| Compound | Symmetry | Functional | Result | experiment |
|---|---|---|---|---|
| Sr₃Ga₃Ge₂TaO₁₄ | P321 | DFT (r2SCAN) | refractive indices for light polarised (across c) 1.815; refractive indices for light polarised (along c) 1.877 | - |
| Cd₂ZnTe₂Se | Cmc2₁ | r²SCAN and r²SCAN+rVV10 | refractive indices for light polarised (along a) 2.692; refractive indices for light polarised (along b) 2.663; refractive indices for light polarised (along c) 2.672 | - |
| BiScSe₃ | R3m | DFT (r2SCAN) | refractive indices for light polarised (across c) 3.418; refractive indices for light polarised (along c) 2.854 | - |
| Hg3AsS4Br | P63mc | DFT (r2SCAN) | refractive indices for light polarised (across c) 2.727; refractive indices for light polarised (along c) 2.196 | - |
| kesterite Cu₂ZnGeS₄ | - | DFT (r2SCAN) | refractive indices for light polarised (across c) 2.868; refractive indices for light polarised (along c) 2.859 | refractive index 2.65 (at 886 nm, variable-angle spectroscopic ellipsometry) |
| W₂MoSe₂S₄ | P6̄m2 | DFT (r2SCAN) | refractive indices for light polarised (across c) 3.715; refractive indices for light polarised (along c) 2.259 | - |
| KSnAs | P6₃mc | DFT (r2SCAN) | refractive indices for light polarised (across c) 3.164; refractive indices for light polarised (along c) 2.493 | - |
| GeSe₂ | Fdd2 | DFT (r2SCAN) | refractive indices for light polarised (along a) 2.524; refractive indices for light polarised (along b) 2.539; refractive indices for light polarised (along c) 2.346 | GeSe2 (phase not stated): refractive index 3.32 (at 589 nm, greatest principal value), refractive index 2.65 (at 589 nm, least principal value) |
| CaTiGe₂O₇ | C2 | DFT (r2SCAN) | refractive indices for light polarised (at θ = 39° from z and φ = 180° from x) 1.954; refractive indices for light polarised (along b) 1.964; refractive indices for light polarised (at θ = 51° from z and φ = 0° from x) 2.001 | - |
| ordered MgTe₀.₅Se₀.₅ | R3m | DFT (r2SCAN) | refractive indices for light polarised (across c) 2.163; refractive indices for light polarised (along c) 2.158 | - |
| AgGaTeS | I2₁2₁2₁ | r²SCAN and r²SCAN+rVV10 | refractive indices for light polarised (along a) 2.794; refractive indices for light polarised (along b) 2.858; refractive indices for light polarised (along c) 2.816 | - |
| MgGa2Te2Se2 | C2 | r²SCAN and r²SCAN+rVV10 | refractive indices for light polarised (at θ = 14° from z and φ = 0° from x) 2.585; refractive indices for light polarised (along b) 2.632; refractive indices for light polarised (at θ = 76° from z and φ = 180° from x) 2.643 | - |
| Sr₂GeSe₂S₂ | Ama2 | DFT (r2SCAN) | refractive indices for light polarised (along a) 2.309; refractive indices for light polarised (along b) 2.195; refractive indices for light polarised (along c) 2.309 | - |
| ordered MoSe₀.₅S₁.₅ | P6̄m2 | r²SCAN and r²SCAN+rVV10 | refractive indices for light polarised (across c) 3.893; refractive indices for light polarised (along c) 2.463 | - |
| ordered W₀.₅Mo₀.₅S₂ | Cmm2 | r²SCAN and r²SCAN+rVV10 | refractive indices for light polarised (along a) 3.725; refractive indices for light polarised (along b) 2.305; refractive indices for light polarised (along c) 3.696 | - |
| AlPS₄ | I222 | r²SCAN and r²SCAN+rVV10 | refractive indices for light polarised (along a) 2.181; refractive indices for light polarised (along b) 1.866; refractive indices for light polarised (along c) 1.940 | - |
| Pb₅Zr₃Ti₂O₁₅ | Cm | DFT (r2SCAN) | refractive indices for light polarised (at θ = 11° from z and φ = 180° from x) 2.356; refractive indices for light polarised (at θ = 79° from z and φ = 0° from x) 2.446; refractive indices for light polarised (along b) 2.460 | PbZr0.6Ti0.4O3 (alloy, R3m): refractive index 2.45 (film, at 800 nm, ellipsometry) |
| AgGaTeSe | Cc | DFT (r2SCAN) | refractive indices for light polarised (at θ = 61° from z and φ = 180° from x) 2.970; refractive indices for light polarised (along b) 2.980; refractive indices for light polarised (at θ = 29° from z and φ = 0° from x) 3.000 | - |
| ordered Hg₀.₅Zn₀.₅S | Pmc2₁ | DFT (r2SCAN) | refractive indices for light polarised (along a) 2.590; refractive indices for light polarised (along b) 2.623; refractive indices for light polarised (along c) 2.642 | - |
| CdInPS | R3m | r²SCAN and r²SCAN+rVV10 | refractive indices for light polarised (across c) 2.745; refractive indices for light polarised (along c) 2.667 | - |
| SrSiP₂ | I4̄2d | DFT (r2SCAN) | refractive indices for light polarised (across c) 2.987; refractive indices for light polarised (along c) 2.770 | - |
| CsB3O5 | P212121 | DFT (r2SCAN) | refractive indices for light polarised (along a) 1.557; refractive indices for light polarised (along b) 1.586; refractive indices for light polarised (along c) 1.543 | - |
| proustite (Ag₃AsS₃) | - | DFT (r2SCAN) | refractive indices for light polarised (across c) 2.825; refractive indices for light polarised (along c) 2.560 | refractive index 2.96 (single crystal, at 690 nm, in the basal plane, 293 K), refractive index 2.7391 (proustite, single crystal, at 632.8 nm, along c, 293 K) |
| LaScGe₂O₇ | C2 | DFT (r2SCAN) | refractive indices for light polarised (at θ = 20° from z and φ = 180° from x) 1.853; refractive indices for light polarised (along b) 1.893; refractive indices for light polarised (at θ = 70° from z and φ = 0° from x) 1.924 | - |
| ordered ZrSe₁.₅S₀.₅ | Pmn2₁ | r²SCAN and r²SCAN+rVV10 | refractive indices for light polarised (along a) 3.439; refractive indices for light polarised (along b) 3.413; refractive indices for light polarised (along c) 2.341 | - |
| hexagonal BaAl₂O₄ | P6₃ | DFT (r2SCAN) | refractive indices for light polarised (across c) 1.691; refractive indices for light polarised (along c) 1.692 | - |
| Y₃GaO₆ | Cmc2₁ | DFT (r2SCAN) | refractive indices for light polarised (along a) 1.950; refractive indices for light polarised (along b) 1.946; refractive indices for light polarised (along c) 1.985 | - |
| Sr₃Sc₄O₉ | R3 | DFT (r2SCAN) | refractive indices for light polarised (across c) 1.987; refractive indices for light polarised (along c) 2.033 | - |
| AgBi(SeO₄)₂ | I4̄ | DFT (r2SCAN) | refractive indices for light polarised (across c) 2.157; refractive indices for light polarised (along c) 2.121 | - |
| Ba₄Si₂Te₅Se₃ | P1 | DFT (r2SCAN) | refractive indices for light polarised (at θ = 69° from z and φ = −61° from x) 2.404; refractive indices for light polarised (at θ = 80° from z and φ = −155° from x) 2.443; refractive indices for light polarised (at θ = 23° from z and φ = 92° from x) 2.484 | - |
| Sr₃SnSe₄ | Pmm2 | DFT (r2SCAN) | refractive indices for light polarised (along a) 2.937; refractive indices for light polarised (along b) 2.474; refractive indices for light polarised (along c) 2.790 | - |
| Rb₃Ta(O₂)₄ | I4̄2m | DFT (r2SCAN) | refractive indices for light polarised (across c) 1.613; refractive indices for light polarised (along c) 1.625 | - |